Task: estimate the PBEsol result for RbYTe₂ (space group R3̄m).
Answer: elastic stiffness coefficient c13 19.21 GPa, elastic stiffness coefficient c33 51.10 GPa, elastic stiffness coefficient c44 20.41 GPa, Voigt-Reuss-Hill Poisson ratio ν_VRH 0.252, isotropic aggregate VP 3.291 km s⁻¹ and polycrystalline shear wave velocity 1.895 km s⁻¹

Q: What does PBEsol give for half-Heusler ZrCoSb?
A: The volume per atom is 18.2 Å³/atom.

Task: estimate the PBE+SOC result for ordered Ta₀.₅Nb₀.₅W (space group F4̄3m).
Answer: N(E) within ~0.2 eV of EF 0.695 states/eV per atom and average electron speed at the Fermi level 6.602 10⁵ m/s

Task: estimate the PET-OMAD-S (machine-learned potential) result for ordered Ti₀.₅Hf₀.₅C (space group P4/mmm).
Answer: volume per atom 11.2 Å³/atom

Task: estimate the PBEsol result for AlB2-type ScB₂ (space group P6/mmm).
Answer: elastic stiffness coefficient c33 379.6 GPa, elastic stiffness coefficient c44 195.3 GPa, Voigt-Reuss-Hill Poisson ratio ν_VRH 0.123, isotropic aggregate VP 11.21 km s⁻¹, polycrystalline shear wave velocity 7.351 km s⁻¹ and θD from elastic constants 1118 K
As measured, ScB2 (P6/mmm) has a Debye temperature of 550 K (calorimetric, low temperature, acoustic modes only convention, low-temperature heat capacity).

Q: What does PBEsol give for CdS (space group P6₃mc)?
A: The volume per atom is 24.8 Å³/atom.
Experiment gives CdS (F-43m) a volume of 24.81 Å³/atom (diffraction).

Task: estimate the PBEsol result for RhPtCuAl₃ (space group P4mm).
Answer: bulk resistivity × MFP, c direction 16.70 10⁻¹⁶ Ω m²

Task: estimate the PBE result for fluorite-type AuGa₂.
Answer: N(E) within ~0.2 eV of EF 0.308 states/eV per atom and average electron speed at the Fermi level 11.18 10⁵ m/s

Task: estimate the PW91 result for InGaNAs (space group Pmm2).
Answer: N(E) within ~0.2 eV of EF 0.237 states/eV per atom and average electron speed at the Fermi level 5.127 10⁵ m/s

Q: What does PBE give for Zr₂Ga (space group I4/mcm)?
A: The N(E) within ~0.2 eV of EF is 0.979 states/eV per atom.

Task: estimate the WC result for NbMoGe4 (space group P4/mmm).
Answer: N(E) within ~0.2 eV of EF 0.323 states/eV per atom

Q: What does PET-OMAD-S (machine-learned potential) give for NbRuSb half-Heusler?
A: The G_VRH is 61.12 GPa, the isotropic Young's modulus in the Voigt–Reuss–Hill (VRH) scheme is 163.5 GPa, the elastic stiffness coefficient c11 is 251.5 GPa, the elastic stiffness coefficient c12 is 125.4 GPa, the elastic stiffness coefficient c44 is 59.87 GPa and the Voigt-Reuss-Hill Poisson ratio ν_VRH is 0.337.

Task: estimate the PET-OMAD-S (machine-learned potential) result for CsCl-type RuSi (remark: without LO-TO splitting).
Answer: highest Γ-point phonon frequency 241 cm^-1

Q: What does PET-MAD-S 1.6 (machine-learned potential) give for Ca2ZnN2 (space group I4/mmm) (-0.8% biaxial strain in the (001) plane)?
A: The isotropic average of the lattice thermal conductivity tensor at 300 K is 11.36 W m-1 K-1, the lattice thermal conductivity κ⊥ (normal to c) at 300 K is 11.57 W m-1 K-1, the lattice contribution to the c-axis thermal conductivity at 300 K is 10.94 W m-1 K-1 and the Tr(κL)/3 at 300 K with zero isotopic mass variance is 11.99 W m-1 K-1.

Q: What does PBE give for galena (PbS) (space group Fm-3m) (remark: without LO-TO splitting)?
A: The highest Γ-point phonon frequency is 36 cm^-1.
As measured, it has a highest zone-centre phonon of 65.04 cm⁻¹ (300 K, zone-centre TO phonon).

Q: What does PBE give for PbSnSe₂ (space group R3̄m)?
A: The formation energy per atom is -0.49 eV per atom.

Q: What does HSE06@PBE give for fluorite-type SrCl₂ (uniaxial [111] strain of -4.5%)?
A: The calculated bandgap energy is 6.74 eV.
In the lab, unstrained SrCl2 (Fm-3m) shows a band gap of 7.5 eV.

Q: What does PET-OMAD-S (machine-learned potential) give for ordered Ga₀.₂₅Al₀.₇₅N (space group P4̄m2)?
A: The G_VRH is 110.7 GPa, the isotropic Young's modulus in the Voigt–Reuss–Hill (VRH) scheme is 278.4 GPa, the elastic stiffness coefficient c11 is 371.4 GPa, the elastic stiffness coefficient c12 is 55.68 GPa, the elastic stiffness coefficient c13 is 148.2 GPa and the elastic stiffness coefficient c33 is 274.7 GPa.

Task: estimate the revPBE+D3(BJ)+SOC result for Li₃As (space group Fm3̄m) (same cell size and shape as Li₃Sb).
Answer: effective mass of electrons 0.40 mₑ

Task: estimate the r²SCAN result for kotulskite (PdTe) (+1.5% equibiaxial strain in (0001), other strain components zero).
Answer: N(E) within ~0.2 eV of EF 0.516 states/eV per atom, average electron speed at the Fermi level 5.706 10⁵ m/s, direction-averaged ωp 5.609 eV, ab-plane unscreened plasma frequency 5.097 eV, intraband plasma frequency ωp (E ∥ c) 6.513 eV and direction-averaged ρλ 10.36 10⁻¹⁶ Ω m²

Q: What does PET-OMAD-S (machine-learned potential) give for Sr₆SnPbO₂ (space group Fm3̄m)?
A: The polycrystalline shear wave velocity is 2.561 km s⁻¹ and the θD from elastic constants is 281.7 K.

Q: What does EAM (force field) give for gamma-TiAl (space group P4/mmm) (P = 4 GPa)?
A: The wavenumber of the lowest-lying optical phonon at the Brillouin zone centre (negative if imaginary) is 292.2 cm^-1.

Q: What does PBEsol give for Al₄P₃N (space group R3m)?
A: The G_VRH is 44.34 GPa, the isotropic Young's modulus in the Voigt–Reuss–Hill (VRH) scheme is 115.5 GPa, the elastic stiffness coefficient c11 is 152.9 GPa, the elastic stiffness coefficient c12 is 68.97 GPa and the elastic stiffness coefficient c13 is 56.83 GPa.

Q: What does PET-MAD-S 1.6 (machine-learned potential) give for NaCl-type MgTe?
A: The volume per atom is 26.4 Å³/atom.
Measurements on MgTe (P63mc) find a volume of 32.42 Å³/atom (diffraction).

Task: estimate the PBEsol result for Cd₂ZnSe₃ (space group I4̄m2).
Answer: elastic stiffness coefficient c33 72.82 GPa, elastic stiffness coefficient c44 25.57 GPa, Voigt-Reuss-Hill Poisson ratio ν_VRH 0.351, isotropic aggregate VP 3.806 km s⁻¹, polycrystalline shear wave velocity 1.822 km s⁻¹ and θD from elastic constants 205.4 K

Q: What does PBE give for AgCuSn2 (space group P-3m1)?
A: The formation energy per atom is 0.00 eV per atom.

Q: What does PET-OMAD-S (machine-learned potential) give for Na₂PtH₄ (space group I4/mmm) (+2% (001) biaxial strain)?
A: The strain energy is 1.787 meV per atom and the ⟨σ∥⟩ (tension positive) is 1.044 GPa.

Task: estimate the SevenNet-0 (machine-learned potential) result for LaRu₂Si₂ (space group I4/mmm).
Answer: formation energy per atom -0.90 eV per atom

Q: What does vdW-DF-C09 give for ordered MgTe₀.₇₅Se₀.₂₅ (space group Cm) (remark: doubtful: it includes the strain energy of another functional's geometry)?
A: The formation energy per atom is -0.94 eV per atom.

Q: What does PET-OMAD-S (machine-learned potential) give for ordered Ga₀.₂₅Al₀.₇₅As (space group R3m) (remark: without LO-TO splitting)?
A: The highest Γ-point phonon frequency is 372 cm^-1.

Task: estimate the r²SCAN result for rutile RuO₂.
Answer: bulk resistivity × MFP, c direction 14.15 10⁻¹⁶ Ω m²

Q: What does r²SCAN give for NbW₃ (space group Pm3̄m) (same cell size and shape as NbIr₃)?
A: The N(E) within ~0.2 eV of EF is 1.216 states/eV per atom, the average electron speed at the Fermi level is 4.035 10⁵ m/s, the elastic stiffness coefficient c12 is 635.3 GPa, the elastic stiffness coefficient c44 is -301.3 GPa, the direction-averaged ωp is 8.060 eV and the direction-averaged ρλ is 4.264 10⁻¹⁶ Ω m².